formula  symmetry  theory  result  observed
Ti3TaN2  Cmcm  r2SCAN, from the optical spectrum  plasma frequency of the conduction electrons 4.10 eV  -
Sr2Co(BO3)2  C2/m  r2SCAN+U  calculated minimum direct energy gap 3.54 eV; calculated electronic band gap E_g with SOC included 3.54 eV  band gap 3.5 eV (powder, UV-vis diffuse reflectance)